First-principles data

orthorhombic SnTeO4 (space group #65), under 5 GPa; DFT-PBE; theoretical energy gap: 0.64 eV
rhombohedral YAl3O6 (space group #146); DFT-PBE (remark: doubtful); mh* (harmonic average over directions): 1.070 m0
trigonal Fe3Co2Pd (space group #164); EAM (force field); stiffness matrix element C44: 54.13 GPa; polycrystalline Poisson's ratio ν (Hill average): 0.348; aggregate compressional wave velocity VP: 5.433 km/s; transverse sound velocity vt of the polycrystalline aggregate: 2.623 km/s; Debye temperature from elastic constants: 383.9 K
trigonal Hf2NbC2N (space group #156); PET-MAD-S 1.6 (machine-learned potential); stiffness matrix element C44: 179.2 GPa; polycrystalline Poisson's ratio ν (Hill average): 0.228; aggregate compressional wave velocity VP: 6.301 km/s; transverse sound velocity vt of the polycrystalline aggregate: 3.742 km/s; Debye temperature from elastic constants: 541.0 K
Sr2ZnWO6 (space group Fm-3m), at 2 GPa; r²SCAN+rVV10; theoretical minimum direct band gap: 3.476 eV
PrFe9Si4 (space group I4/mcm); DFT-PBE; a-axis length: 7.830 Å; unit-cell parameter c: 11.52 Å
hexagonal close-packed Ta; PET-OMat-S (machine-learned potential) (remark: without LO-TO splitting); highest-frequency Γ mode without LO–TO splitting: 181 cm-1
B20 NiSi (space group #198); DFT-PBE; density of states within about 0.2 eV of the Fermi energy: 0.349 states/eV per atom
Cd4S2SeTe (space group Pm); r²SCAN+rVV10; theoretical energy gap: 0.00 eV
trigonal ordered In0.25Ga0.75Se0.5S0.5 (space group #156), -2.25% (0001) biaxial strain, out-of-plane dimension fixed; PBE+D3(BJ); average nearest-neighbour interatomic distance: 2.440 Å; shortest Ga nearest-neighbour distance: 2.370 Å; longest Ga bond length in the first coordination shell: 2.605 Å
fluorite CdF2 (space group #225), -1.2% (001) biaxial strain; HSE06@PBE; theoretical minimum direct band gap: 5.614 eV; vs lab value: unstrained CdF2 (Fm-3m): smallest direct gap 8.7 eV
Heusler Ni2MnSn (space group Fm-3m), +1.6% biaxial strain in the (111) plane; BLYP; density of states within about 0.2 eV of the Fermi energy: 0.651 states/eV per atom; mean magnitude of the group velocity on the Fermi surface: 4.405 10⁵ m/s; spin polarization near the Fermi level: -28.83 %; highest spin moment of any atom: 3.600 Bohr magnetons
InAlO3 (space group P63/mmc), -2% biaxial strain in the (0001) plane; DFT-PBEsol; lattice strain perpendicular to the (0001) planes: 1.714 %
rhombohedral ordered In0.4Ga0.4Al0.2P (space group #160), -3.6% (0001) biaxial strain; GFN1-xTB (tight binding); average volume per atom: 22.4 Å3/atom
hexagonal AlTaSe4 (space group #187); optB88-vdW (remark: doubtful); density of states within about 0.4 eV of the Fermi energy: 0.752 states/eV per atom
Te (space group Cmmm); DFT (LDA); bulk modulus B0: 59 GPa; vs lab value: Te (P3121): bulk modulus 23.3 GPa (298 K)
Sn3Ge5 (space group P3m1), +1% uniaxial strain along [1-100]; PET-OMat-S+D3(BJ) (machine-learned potential); energy difference ΔE with respect to the unstrained lattice: 0.617 meV/atom; longitudinal stress in uniaxial tension (+) or compression (−): 0.733 GPa
monoclinic RuO4 (space group #15), +0.75% (100) biaxial strain; DFT (LDA); energy difference ΔE with respect to the unstrained lattice: 0.225 meV/atom; average in-plane normal stress (+ tensile, − compressive): 0.386 GPa
trigonal ordered Hg0.5Zn0.5Se (space group #156), [11-20]–[1-100] shear strain: +3%; DFT-PBEsol; lowest zone-centre optic mode frequency (negative when imaginary): 28.52 cm-1
BaCoInF7 (space group C2/c); PBE+U; highest spin moment of any atom: 2.780 Bohr magnetons
monoclinic Ni3Fe (space group #12); MACE-MPA-0 (machine-learned potential); formation energy from the elements: -0.03 eV/atom
tetragonal InAs (space group #123); DFT-r2SCAN (remark: doubtful); density of states within about 0.2 eV of the Fermi energy: 0.413 states/eV per atom; mean magnitude of the group velocity on the Fermi surface: 12.52 10⁵ m/s
Ga2Al2SiO8 (space group Cm), +0.75% biaxial strain in the (001) plane; DFT (LDA); electron effective mass: 0.36 m0
HfZrN2 (space group P4/mmm); DFT (LDA); density of states within about 0.2 eV of the Fermi energy: 0.300 states/eV per atom; mean magnitude of the group velocity on the Fermi surface: 10.49 10⁵ m/s
wurtzite LiCl; DFT-PBE; average volume per atom: 20.9 Å3/atom; vs lab value: LiCl (Fm-3m): volume 17.00 Å³/atom (diffraction)
α-quartz SiO2 (space group #154); DFT-PBE (remark: doubtful); mh* (harmonic average over directions): 3.663 m0
tetragonal Fe6CoNi (space group #123); DFT-PBE; formation energy from the elements: -0.01 eV/atom
YScSi2O7 (space group C2/m), C2 order with 67% unlike pairs; DFT-r2SCAN (remark: doubtful); mh* (harmonic average over directions): 2.402 m0
hexagonal ZrNbN2 (space group #187), +4.5% [11-20] uniaxial strain; PET-OMat-S (machine-learned potential); average volume per atom: 11.7 Å3/atom
tetragonal Th2Ag (space group #140); SevenNet-0 (machine-learned potential); lowest zone-centre optic mode frequency (negative when imaginary): 43.46 cm-1
CaZnO2 (space group P3m1); rigid-ion Morse (force field); average volume per atom: 15.0 Å3/atom
orthorhombic RbVCrO6 (space group #74); r²SCAN+rVV10 (remark: doubtful); mh* (harmonic average over directions): 0.914 m0